Crystal & Symmetry & System & Functional & Remark & Result & measured \\
\hline
ordered AlAs₀.₂Sb₀.₈ & No. 160 & +2.25% shear strain between [0001] and [11-20] & HSE & - & calculated smallest direct gap 1.089 eV; energy relative to the unstrained cell 1.353 meV/atom; shear stress 0.687 GPa & - \\
barium hexafluorostannate & No. 166 & - & HSE & - & calculated smallest direct gap 7.605 eV & - \\
GaScYN₃ & No. 156 & +1.5% uniaxial strain along [1-100], other dimensions held & ωB97X & - & calculated smallest direct gap 7.636 eV & - \\
Y₂MgF₈ & No. 12 & -1.5% uniaxial strain along [010] & MGGAC & - & calculated smallest direct gap 8.571 eV & - \\
Ga3Al2As2Sb3 & R3m & - & DD-RSH-CAM & - & calculated smallest direct gap 0.856 eV & - \\
tetragonal potassium niobium oxide & - & - & DD-r2SCANH & - & calculated smallest direct gap 4.457 eV & - \\
ordered Ga₀.₂₅Al₀.₇₅Sb & No. 156 & - & DD-PBE0 & - & calculated smallest direct gap 0.915 eV & - \\
Ba₃STe₂ & No. 164 & - & GLLB-SC & - & calculated smallest direct gap 3.629 eV & - \\
ZrSiC2 & P3m1 & +2.4% biaxial strain in the (0001) plane, other dimensions held & WC & - & calculated smallest direct gap 0.933 eV & - \\
Zn₃S₂Se & No. 156 & +1.5% biaxial strain in the (0001) plane & PBE0@PBE & - & calculated smallest direct gap 3.389 eV & - \\
ZnMg₃O₂S₂ & No. 5 & - & HSE & - & calculated smallest direct gap 3.542 eV & - \\
cesium hydrogen sulfide & No. 11 & - & HISS+SOC & - & calculated smallest direct gap 4.688 eV & - \\
GaKSe₂ & No. 140 & on the lattice of KGaPo2 & HSE & - & calculated smallest direct gap 2.220 eV & - \\
Nb₂TiBaO₈ & No. 164 & +1.5% uniaxial strain along [11-20] & HSE & - & calculated smallest direct gap 4.521 eV & - \\
Ag2YBiTe4 & P2/m & - & HSE & - & calculated smallest direct gap 1.050 eV & - \\
Al₂Ga₃P₃As₂ & No. 160 & - & HSEsol & - & calculated smallest direct gap 2.048 eV & - \\
magnesium indium oxide & No. 63 & - & r2SCANh & - & calculated smallest direct gap 3.006 eV & - \\
InTlRb₂O₄ & No. 10 & -1% biaxial strain in the (010) plane & HSE & - & calculated smallest direct gap 2.744 eV & - \\
Ag₂SiS₃ & No. 9 & - & GGA-PBEsol & - & calculated smallest direct gap 1.256 eV & - \\
cubic zinc peroxide & - & - & QSGW & - & calculated smallest direct gap 6.494 eV & - \\
ZnBeSeTe & No. 25 & - & SCAN & - & calculated smallest direct gap 1.881 eV & - \\
Ca₃GeO₅ & No. 215 & - & HSE & - & calculated smallest direct gap 4.154 eV; hole mass (harmonic mean over directions) 2.090 m_e; shear modulus (Hill average) 31.98 GPa; Young's modulus (Hill average) 86.92 GPa; elastic constant C11 127.8 GPa; elastic constant C12 90.27 GPa & - \\
scheelite-type yttrium orthovanadate & - & - & r2SCAN+SOC & - & calculated smallest direct gap 3.174 eV & YVO4 (zircon, I41/amd): band gap = 3.8 eV (single crystal, optical absorption and reflectance) \\
SnC & R3m & - & DD-r2SCANH & - & calculated smallest direct gap 1.592 eV & - \\
Hg₃CdMgSe₅ & No. 160 & - & r²SCAN & doubtful: the gap is so narrow that the bands may be crossed or inverted & calculated smallest direct gap 0.094 eV & - \\
HgZn₂CdSeTe₃ & No. 8 & +2% biaxial strain in the (001) plane, other dimensions held & r²SCAN & - & calculated smallest direct gap 0.642 eV & - \\
Mg3BeS2Se2 & R3m & - & HSE & - & calculated smallest direct gap 3.571 eV & - \\
MgCaLi₂Br₄Cl₂ & No. 1 & -2% uniaxial strain along [010] & DFT-LDA & - & calculated smallest direct gap 4.363 eV & - \\
β-GaSe & P63/mmc & +1.5% uniaxial strain along [1-100], other dimensions held & CAM-B3LYP & - & calculated smallest direct gap 4.175 eV & unstrained GaSe (P63/mmc): smallest direct gap = 1.97 eV (powder, diffuse reflectance) \\
tetradymite-type Sb₂SeTe₂ & No. 166 & +6.75% shear strain between [1-100] and [0001] & HSE06+D3(BJ) & doubtful: the gap is so narrow that the bands may be crossed or inverted & calculated smallest direct gap 0.026 eV & unstrained Sb2SeTe2 (R-3m): band gap = 0.34 eV (296 K, optical transmission) \\
AlGa₃InAs₂Sb₃ & No. 8 & at 3 GPa & r²SCAN & - & calculated smallest direct gap 0.804 eV & - \\
lanthanum oxytelluride & No. 139 & - & HSE & - & calculated smallest direct gap 3.075 eV & - \\